According to SevenNet-l3i5 (machine-learned potential), Cr₂InAlO₈ [#164] has a cell volume per atom of 15.0 Å3/atom.

At the hybrid DFT (HSE06) level, Al₃Ag₅ [#156] shows a cell volume per atom of 17.1 Å3/atom.

At the MACE-MPA-0 (machine-learned potential) level, Eu2BiSb2 [Immm] shows a cell volume per atom of 32.0 Å3/atom.

At the rVV10 level, ordered Al₀.₅Ga₀.₅Se [#8] shows a cell volume per atom of 25.8 Å3/atom.

At the r2SCAN+SOC level, BiNiNb₂ [#11] ((010) in-plane biaxial strain of -0.5%) shows a cell volume per atom of 18.2 Å3/atom.

At the DFT (PBEsol) level, W₅Mo₄ [#12] shows a cell volume per atom of 15.6 Å3/atom.

At the DFT (r2SCAN) level, Sc2Ni6B [Fm-3m] (+0.8% uniaxial strain along [110]) shows a cell volume per atom of 11.8 Å3/atom.

At the rVV10 level, CoSbSe₄ [#12] shows a cell volume per atom of 23.2 Å3/atom.

At the r2SCAN+D3(BJ) level, Ca2In [Cmcm] (at 1.5 GPa) shows a cell volume per atom of 29.8 Å3/atom. Experimentally, Ca2In (Pnma) at ambient pressure has a volume of 32.53 Å³/atom (diffraction).

According to GFN1-xTB (tight binding), PtMo₂ReSe₈ [#10] (remark: doubtful: it relaxed to a cell whose proportions differ from the given one's by over 8%) has a cell volume per atom of 19.4 Å3/atom.

According to DFT (r2SCAN), ZrNi4Zn2Ge [P4/mmm] has a cell volume per atom of 12.9 Å3/atom.

According to DFT (r2SCAN), Sr2MgGa3 [Cm] has a cell volume per atom of 25.2 Å3/atom.

At the DFT (r2SCAN) level, CdCu₂SiSe₂Te₂ [#42] shows a cell volume per atom of 25.1 Å3/atom.

At the MACE-MPA-0 (machine-learned potential) level, Cu₂MgSiTe₃S [#7] shows a cell volume per atom of 26.2 Å3/atom.

According to DFT (PBEsol), CdLi₄N₂ [#12] (remark: doubtful: it relaxed to a cell whose proportions differ from the given one's by over 8%) has a cell volume per atom of 10.9 Å3/atom.

According to DFT (r2SCAN), Ti [Cccm] has a cell volume per atom of 17.2 Å3/atom. In experiments on Ti (P63/mmc), the volume is 17.66 Å³/atom (diffraction).